Simulation summary

monoclinic YAlSi2O7 [No. 5] by r²SCAN => atomic volume 10.9 Å3/atom
tetragonal NaPb [No. 123] by GGA-PBEsol => atomic volume 27.5 Å3/atom [lab value: NaPb (I41/acd): volume = 31.04 Å³/atom (diffraction)]
GeSi3 [P21/m], at 4.5 GPa by Tersoff (force field) => atomic volume 19.7 Å3/atom
cubic K2NaGaCl6 [No. 225] by SevenNet-0 (machine-learned potential) => atomic volume 27.0 Å3/atom
MgZn2O3 [P3m1] by SevenNet-0 (machine-learned potential) => atomic volume 12.3 Å3/atom
tetragonal KLi2AuO2 [No. 107] by vdW-DF-C09 => atomic volume 14.4 Å3/atom
orthorhombic Cu2NiSn [No. 63], -0.5% isotropic strain within the (001) plane by GGA-PBEsol => atomic volume 13.4 Å3/atom [lab value: unstrained Cu2NiSn (Fm-3m): volume = 13.26 Å³/atom (diffraction)]
orthorhombic Ag5NiSn2 [No. 25] by RPBE => atomic volume 19.1 Å3/atom
orthorhombic HfGeSiN4 [No. 24] by GGA-PBEsol => atomic volume 11.0 Å3/atom
cubic K2AgInBr6 [No. 225] by PET-OMAD-S (machine-learned potential) => atomic volume 31.7 Å3/atom
cubic LuCu5 [No. 216], -2% isotropic strain within the (001) plane by GGA-PBEsol => atomic volume 13.4 Å3/atom
cubic La2TiCoO6 [No. 225] by PET-OMat-S (machine-learned potential) => atomic volume 12.1 Å3/atom